How well do first-principles methods describe NbS (P-6m2)?

Lattice constant c: calculated: DFT-r2SCAN 3.313 Å; DFT-PBEsol 3.287 Å | experiment: 3.23 Å (WC type, S-poor, in equilibrium with Nb, X-ray powder diffraction); 3.2 Å (diffraction)
Lattice constant a: calculated: DFT-PBEsol 3.265 Å; DFT-r2SCAN 3.298 Å | experiment: 3.32 Å (WC type, S-poor, in equilibrium with Nb, X-ray powder diffraction); 3.35 Å (diffraction)
Volume: calculated: WC 15.22 Å³/atom; DFT-PBE 15.68 Å³/atom; BEEF-vdW 15.73 Å³/atom; MS-B86bl 15.48 Å³/atom; DFT-HSE06 15.25 Å³/atom; PET-OMAD-S (machine-learned potential) 15.18 Å³/atom; PET-MAD-S 1.6 (machine-learned potential) 15.8 Å³/atom; HISS 15.14 Å³/atom; DFT-PBEsol 15.17 Å³/atom; DFT (LDA) 14.92 Å³/atom; PET-OMat-S (machine-learned potential) 15.85 Å³/atom; r2SCAN-L 15.73 Å³/atom; DFT-r2SCAN 15.63 Å³/atom; OFR2 15.42 Å³/atom | experiment: 15.55 Å³/atom (diffraction)